DFT results

Within r2SCAN+D3(BJ)-ATM, a bismuth atom occupying a sulfur lattice site (BiS) (site 3 of 4) in monoclinic Pt4S4Se3Te (Pm, #6) (1/8 substitution) (remark: doubtful: it includes the strain energy of another functional's geometry) is found to have a substitution energy E_sub of 0.64 eV. A gallium atom occupying a zinc lattice site (GaZn) in tetragonal ordered Cd0.5Zn0.5I2 (P-4m2, #115) (1/4 substitution) was studied in HSE06+D3(BJ) (remark: doubtful), where its total magnetic moment per cell equals 0.500 Bohr magnetons and its maximum site-projected spin moment equals 0.151 Bohr magnetons. I substituting for Se in a sheet of PtSSe (1 in 12) was studied in r2SCAN meta-GGA, where its length of lattice vector a equals 3.626 Å, its separation of the outermost nuclei along the surface normal equals 3.122 Å, its mean dopant–neighbour distance over the 3 closest atoms equals 2.797 Å and its per-atom area change ΔA/A0 equals 0.341 %. Within r2SCAN+rVV10, a neutral interstitial oxygen atom (O(i)) in hexagonal LaFe3Ge2 (P6_3/mmc, #194) (supercell of 36 atoms) (remark: doubtful) is found to have a total magnetic moment per cell of 42.44 Bohr magnetons. Within HSE06 hybrid DFT, the (100) surface of RbBa2TaO5 (Immm) (8.1 Å film) is found to have an average nearest-neighbor distance of 2.207 Å, a film thickness (nucleus to nucleus) of 6.646 Å and a smallest interatomic separation of 1.854 Å. triclinic Zn10S2TeSe7 (P1, #1) (large pair separation) was studied in HSE06 hybrid DFT, where its length of lattice vector a equals 10.64 Å, its cell length b equals 10.64 Å, its lattice parameter c equals 10.64 Å and its shortest Te–Te distance equals 6.965 Å. Within HSE06 hybrid DFT, a neutral indium-on-rhodium antisite (InRh) in tetragonal RhIn6 (P4/mmm, #123) (supercell of 28 atoms) is found to have a N(E) within ~0.4 eV of EF of 0.418 states/eV per atom. Within MS1, Hf2TiSe6 (P-31m) (remark: doubtful: it includes the strain energy of another functional's geometry) is found to have a heat of formation of -1.29 eV per atom. Within HISS, ε′-FeH is found to have a computed bandgap energy of 0.00 eV. Within HSE06 hybrid DFT, a two-dimensional crystal of Ge2Si10H3 (Cl-terminated in place of the outermost H) is found to have an IP of 6.15 eV. Mn substituting for Li in CsLiHgTe2 (I-4m2) (1 in 5) was studied in r2SCAN meta-GGA (remark: doubtful: the moment doesn't fit the electron count, so bands are partly filled on this k-mesh), where its total magnetic moment per cell equals 5.111 Bohr magnetons and its maximum site-projected spin moment equals 4.517 Bohr magnetons. A silicon atom occupying a phosphorus lattice site (SiP) in tetragonal H6PNO4 (I-42d, #122) (1/4 substitution) was studied in r2SCAN meta-GGA (remark: doubtful: the cell's symmetry or starting geometry may have kept it from a lower structure), where its substitution energy E_sub equals 1.19 eV. Within GGA-PBEsol, a neutral gallium-site vacancy (VGa) (12-fold site) in tetragonal ScRhGa5 (P4/mmm, #123) (28 atoms per supercell, pure elements as reference) is found to have a defect formation energy of 1.26 eV. A platinum atom occupying an iridium lattice site (PtIr) in monoclinic Y2IrSi (C2, #5) (1/7 substitution) was studied in DFT-LDA (remark: doubtful: it includes the strain energy of another functional's geometry), where its substitution energy E_sub equals -0.70 eV. The (010) surface of HfZr2TiN4 (C2/m) (7.9 Å film) was studied in HSE06 hybrid DFT (remark: doubtful: it includes the strain energy of another functional's geometry), where its E_surf equals 2.80 J/m². Within BLYP, Zn2Al3MnS8 (R-3m) is found to have a net magnetization of 0.28 μ_B/atom. Within r2SCAN meta-GGA, the (100) facet of tetragonal Y2Pt2In (P4/mbm, #127) (11.5 Å thick film) is found to have an E_vac − EF of 3.19 eV. Within mBEEF, the (100) facet of tetragonal Ti2Ir (I4/mmm, #139) (4.6 Å thick film) is found to have an E_vac − EF of 3.99 eV. A rhodium atom occupying an iron lattice site (RhFe) in trigonal Sr3ZrFe2O9 (P-3m1, #164) (1/6 substitution) was studied in r2SCAN meta-GGA, where its length of lattice vector a equals 5.557 Å, its lattice parameter c equals 6.828 Å, its mean dopant–neighbour distance over the 6 closest atoms equals 1.994 Å and its change in average atomic volume equals 0.073 %. Within r2SCAN meta-GGA, a neutral cadmium-on-lead antisite (CdPb) (site 1 of 3) in tetragonal Pb6CdTe7 (I4/mmm, #139) (supercell of 28 atoms) is found to have a computed widest band gap in the vicinity of the Fermi level of 0.453 eV and a computed ε(lowest unoccupied) − ε(highest occupied) of 0.453 eV. Sn4Cd3HgS8 (P-3m1) was studied in PET-OMat-S (machine-learned potential), where its cell volume per atom equals 27.9 Å3/atom. monoclinic Ga6PAs5 (C2, #5) was studied in PET-OMat-S (machine-learned potential), where its K0 equals 62 GPa. Within HSE06 hybrid DFT, a neutral zinc-on-cadmium antisite (ZnCd) in tetragonal CdZn2SeTe2 (I-4m2, #119) (supercell of 30 atoms) is found to have a computed widest band gap in the vicinity of the Fermi level of 1.728 eV and a computed ε(lowest unoccupied) − ε(highest occupied) of 1.728 eV. Within GGA-PBEsol, a neutral Ga vacancy (site 3 of 3) in Sr2Pd3AuGa4 (P-4m2) (30-atom cell) is found to have a N(E) within ~0.4 eV of EF of 0.463 states/eV per atom. The (11-20) facet of trigonal TiNbCAs (P-3m1, #164) (6.5 Å thick film) was studied in r2SCAN+D3(BJ)-ATM, where its E_vac − EF equals 4.23 eV. Within GGA-PBEsol, a neutral aluminum-site vacancy (VAl) (next to 6 Al, 1 Ir and 6 Pd) in rhombohedral IrPd3Al4 (R3, #146) (32 atoms per supercell, pure elements as reference) is found to have a defect formation energy of 2.84 eV. A tellurium atom occupying a phosphorus lattice site (TeP) in rhombohedral In3GaPSb3 (R3m, #160) (1/4 substitution) was studied in GGA-PBEsol, where its N(E) within ~0.4 eV of EF equals 0.139 states/eV per atom. Within PET-OMat-S (machine-learned potential), CaLaNiCu (Amm2) is found to have a heat of formation of -0.22 eV per atom. The (101) surface of Sc2S (P4/nmm) (10.1 Å film) was studied in DFT-LDA (remark: doubtful: it includes the strain energy of another functional's geometry), where its E_surf equals 1.57 J/m². Experiment gives bulk Pb0.8Sn0.2S (alloy, Pnma) a band gap of 1.22 eV (295 K, diffuse reflectance). The (110) facet of tetragonal Pb4SnS5 (I4/m, #87) (13.1 Å thick film) was studied in HISS, where its computed bandgap energy equals 1.88 eV. tetragonal SrTe2 (I4/mcm, #140) was studied in PET-MAD-S 1.6 (machine-learned potential), where its cell volume per atom equals 35.0 Å3/atom. Within HSE06 hybrid DFT, the (001) facet of orthorhombic NaP (P2_12_12_1, #19) (15.1 Å thick film) is found to have an average nearest-neighbor distance of 2.554 Å, a film thickness (nucleus to nucleus) of 14.19 Å and a smallest interatomic separation of 2.212 Å.